r²SCAN+rVV10 predicts that Nb3VSe8 (R-3m) has an average volume per atom of 22 A^3/atom.
r²SCAN+rVV10 gives Cs3Pm2ErTe6 (C2/m) an average volume per atom of 40 A^3/atom.
r²SCAN+U+rVV10 predicts that monoclinic K3NaFeCl6 (C2/m, no. 12) has an average volume per atom of 28 A^3/atom. Experiment gives K3NaFeCl6 (R-3c) a volume of 25.66 Å³/atom (84 K, diffraction).
r2SCAN predicts that orthorhombic Pd3Au2Ga8 (Cmmm, no. 65) has an average volume per atom of 17 A^3/atom.